With PBEsol, we obtain for WIr2Al (Fm-3m) a volume of 14.7 Å³/atom.

Calculations on Ir5Co3Al8 intermetallic (Amm2) (+2% biaxial strain in the (100) plane) with LDA yield a density of states within about 0.4 eV of the Fermi level of 0.323 states/eV per atom, an energy relative to the unstrained cell of 11.59 meV/atom and a mean in-plane stress, positive in tension of 7.497 GPa.

Calculations on hafnium zirconium oxide (HfZr3O8) (Amm2) with PBE yield a volume of 11.5 Å³/atom.

With PBE+D3(BJ), we obtain for AlP3N4 (Imm2) a density of 3.635 g/cm³, a mean distance to the nearest neighbour of 1.735 Å, a lattice constant a of 3.615 Å, a lattice constant b of 10.55 Å, a lattice constant c of 4.212 Å and a mean distance from the P site to its 3 nearest neighbours of 1.832 Å.

With PET-OMAD-S (machine-learned potential), we obtain for gold copper chloride (AuCu2Cl3) (P3m1) (remark: without LO-TO splitting) a highest zone-center phonon of 311 cm-1.

With PBEsol, we obtain for potassium bromide (K2Br3) (R-3c) a lattice constant a of 8.716 Å, a lattice constant c of 16.00 Å, a density of 3.009 g/cm³, a mean distance to the nearest neighbour of 3.200 Å, a shortest distance from Br to its first shell of neighbours of 3.200 Å and a longest distance from Br to its first shell of neighbours of 3.223 Å.

Calculations on Zn5Se2Te3 (R3m) with PBEsol yield a lattice constant a of 4.177 Å, a lattice constant c of 51.02 Å, a density of 5.606 g/cm³, a mean distance to the nearest neighbour of 2.525 Å, a shortest distance from Te to its first shell of neighbours of 2.590 Å and a longest distance from Te to its first shell of neighbours of 2.627 Å.

With PBEsol, we obtain for scandium indium aluminum oxide (ScIn2AlO6) (R3) (+2% uniaxial strain along [0001]) (remark: doubtful) a hole mass (harmonic mean over directions) of 2.096 m_e.

Calculations on Li2MnF6 (Cmmm) with r²SCAN yield a magnetic moment of 0.33 μB/atom.

With PBEsol, we obtain for tantalum niobium carbide (Ta2Nb2C3) (I4/mmm) (on the lattice of Cr2Nb2C3) a density of states within about 0.2 eV of the Fermi level of 0.367 states/eV per atom.

Calculations on indium gallium nitride (InGaN2) (P3m1) with r²SCAN yield a volume of 13.5 Å³/atom.

With r²SCAN, we obtain for In2Ga2AlSb5 (R3m) (+1.5% biaxial strain in the (0001) plane, other dimensions held) an energy relative to the unstrained cell of 5.107 meV/atom and a mean in-plane stress, positive in tension of 1.664 GPa.

Calculations on silver copper oxide (AgCu7O4) (R-3m) with WC yield a volume of 13.0 Å³/atom.

With PBE, we obtain for lithium silver chloride (LiAgCl2) (Pmn2_1) a volume of 24.1 Å³/atom.

Calculations on InAlN2 (P3m1) with PET-OMAD-S+D3(BJ) (machine-learned potential) yield a volume of 12.7 Å³/atom.

Calculations on rhenium tungsten sulfide (ReWS4) (P-3m1) (on the lattice of TaWS4) with PBE+D3(BJ) yield a density of states within about 0.4 eV of the Fermi level of 0.452 states/eV per atom, a spin polarisation near the Fermi level of 15.27 % and a largest spin moment on one atom of 0.341 μB.

Calculations on Al2SeS (P-6m2) (on the lattice of Ga2SeS) with r²SCAN yield a calculated band gap of 1.33 eV.

Calculations on scandium aluminum nitride (ScAl7N8) (Cm) with PBEsol yield a calculated smallest direct gap of 3.933 eV.

With PET-MAD-S 1.6 (machine-learned potential), we obtain for cadmium copper sulfide (CdCu3S4) (P3m1) (remark: without LO-TO splitting) a highest zone-center phonon of 331 cm-1.

Calculations on a sheet of MoSeTe (+2.4% uniaxial strain in its plane, at right angles to a shortest lattice vector, other dimensions held) with PBE yield a calculated band gap of 1.07 eV.

With rev-vdW-DF2, we obtain for 2H-MoSSe (at 1 GPa) a volume of 18.7 Å³/atom.

Experiment gives Ag (P63/mmc) a = 2.93, c = 4.79 Å (diffraction). Experiment gives Ag (cubic, Fm-3m) a density of 10.49 g/cm³. Calculations on hcp silver with PBEsol yield a density of 10.76 g/cm³, a mean distance to the nearest neighbour of 2.849 Å, a lattice constant a of 2.849 Å, a lattice constant c of 4.735 Å and a mean distance from the Ag site to its 12 nearest neighbours of 2.866 Å.

Calculations on SrFeCO2 (P4/mmm) (+2.4% biaxial strain in the (100) plane, other dimensions held) with PBEsol yield a density of states within about 0.2 eV of the Fermi level of 0.388 states/eV per atom, a spin polarisation near the Fermi level of -8.08 %, a largest spin moment on one atom of 2.177 μB and a mean in-plane stress, positive in tension of 7.805 GPa.

With r²SCAN, we obtain for hafnium titanium vanadium nitride (HfTi3VN5) (Cm) (-1% biaxial strain in the (100) plane) a density of states within about 0.2 eV of the Fermi level of 0.401 states/eV per atom, an energy relative to the unstrained cell of 3.658 meV/atom and a mean in-plane stress, positive in tension of -5.659 GPa.

Calculations on Mn4Se3Te (Pmm2) (-3.6% uniaxial strain along [100], other dimensions held) with r2SCANh yield a largest spin moment on one atom of 4.355 μB.

Calculations on W2VCrN4 (Pmm2) (-1% uniaxial strain along [100]) with PBE yield a lattice constant a of 2.777 Å, a lattice constant b of 11.11 Å, a lattice constant c of 4.851 Å, a density of 11.69 g/cm³, a mean distance to the nearest neighbour of 2.107 Å and a shortest distance from N to its first shell of neighbours of 2.073 Å.

Calculations on C15 Laves phase BaPd2 (Fd-3m) (on the lattice of BaRh2) with MACE-MPA-0 (machine-learned potential) yield a shear modulus (Hill average) of 34.49 GPa, a Young's modulus (Hill average) of 91.72 GPa, an elastic constant C11 of 122.5 GPa, an elastic constant C12 of 73.44 GPa, an elastic constant C44 of 43.37 GPa and a Poisson's ratio (Hill average) of 0.330.

Calculations on lithium chromium indium fluoride (LiCr2InF8) (I422) (spins ferromagnetic) with PBE yield a largest spin moment on one atom of 3.036 μB.

Calculations on SbTaCl8 (Cmmm) (at 0.5 GPa) with PBE+D3(BJ) yield a volume of 26.2 Å³/atom.

With PBEsol, we obtain for Ag3Cd intermetallic (Pnnm) (+1% biaxial strain in the (100) plane) a density of states within about 0.2 eV of the Fermi level of 0.274 states/eV per atom, an energy relative to the unstrained cell of 1.535 meV/atom and a mean in-plane stress, positive in tension of 1.514 GPa.

With PBE, we obtain for Ga3AlP4 (Amm2) (-1% biaxial strain in the (001) plane) a hole mass (harmonic mean over directions) of 0.233 m_e, an energy relative to the unstrained cell of 1.800 meV/atom and a mean in-plane stress, positive in tension of -1.383 GPa.

As measured, unstrained Ca2ZnN2 (crystalline Ca2ZnN2, I4/mmm) has a smallest direct gap of 1.9 eV (powder). With HSE06, we obtain for calcium zinc nitride (Ca2ZnN2) (I4/mmm) (on the lattice of Sr2ZnN2) a calculated smallest direct gap of 1.809 eV.